Task: estimate the BEEF-vdW result for BaMgIn3 [I-4m2].
Answer: volume 31.0 Å³ per atom

Q: What does DFT-PBEsol give for Ti3Cu4 [I4/mmm, #139] (+1.5% uniaxial strain along [110], other dimensions held)?
A: The density of states within about 0.2 eV of the Fermi level is 0.555 states/eV per atom, the spin polarisation near the Fermi level is 4.00 %, the largest spin moment on one atom is 0.222 μB, the energy relative to the unstrained cell is 2.026 meV/atom and the uniaxial stress, positive in tension is 4.151 GPa.
As measured, unstrained Ti3Cu4 (I4/mmm) has an ordered moment of 0.17 μB (single crystal, for Ti, 5 K, single-crystal neutron diffraction).

Task: estimate the WC result for Hf2Co6B [Fm-3m, #225] (+1.5% biaxial strain in the (001) plane).
Answer: magnetic moment 0.27 μB per atom

Q: What does r2SCAN+D3(BJ) give for C22H10Cl4N2 [P-1, #2] (at 2 GPa)?
A: The lattice constant a is 6.834 Å, the lattice constant b is 8.260 Å, the lattice constant c is 8.462 Å, the density is 1.796 g/cm³, the mean distance to the nearest neighbour is 1.236 Å and the shortest distance from H to its first shell of neighbours is 1.081 Å.

Q: What does DFT (LDA) give for spinel CuCr2Se4?
A: The magnetic moment is 0.74 μB per atom.
When it is measured, the saturation moment per atom is 0.68 μB (5 K, magnetometry).

Q: What does HSE06+D3 give for C6H5IN2 [P-1, #2] (at 4 GPa)?
A: The volume is 10.8 Å³ per atom.

Task: estimate the HSE06+D3 result for C4H8N2O3 [P21, #4] (at 1 GPa).
Answer: volume 7.6 Å³ per atom
As measured, C4H8N2O3 (P21) at ambient pressure has a volume of 8.03 Å³/atom (90 K, diffraction).

Task: estimate the PET-OMat-S+D3(BJ) (machine-learned potential) result for A-type Y2O3 (-3% uniaxial strain along [11-20], other dimensions held).
Answer: energy relative to the unstrained cell 9.831 meV/atom and uniaxial stress, positive in tension -7.952 GPa

Q: What does HSE06+D3 give for Rn [P63/mmc]?
A: The density is 4.799 g/cm³, the mean distance to the nearest neighbour is 4.766 Å, the lattice constant a is 4.766 Å, the lattice constant c is 7.811 Å and the shortest distance from Rn to another atom is 4.766 Å.

Q: What does DFT-PBEsol give for AlB4N5 [I-4m2, #119] (-0.5% biaxial strain in the (100) plane)?
A: The electron effective mass is 0.50 electron masses.

Q: What does GW (G0W0@r2SCAN) give for Sb2Ga3As5 [Imm2, #44]?
A: The computed smallest direct gap is 1.818 eV.

Q: What does DFT-r2SCAN give for TaTi3P4 [C2, #5]?
A: The shortest distance from P to its first shell of neighbours is 2.490 Å and the longest distance from P to its first shell of neighbours is 2.556 Å.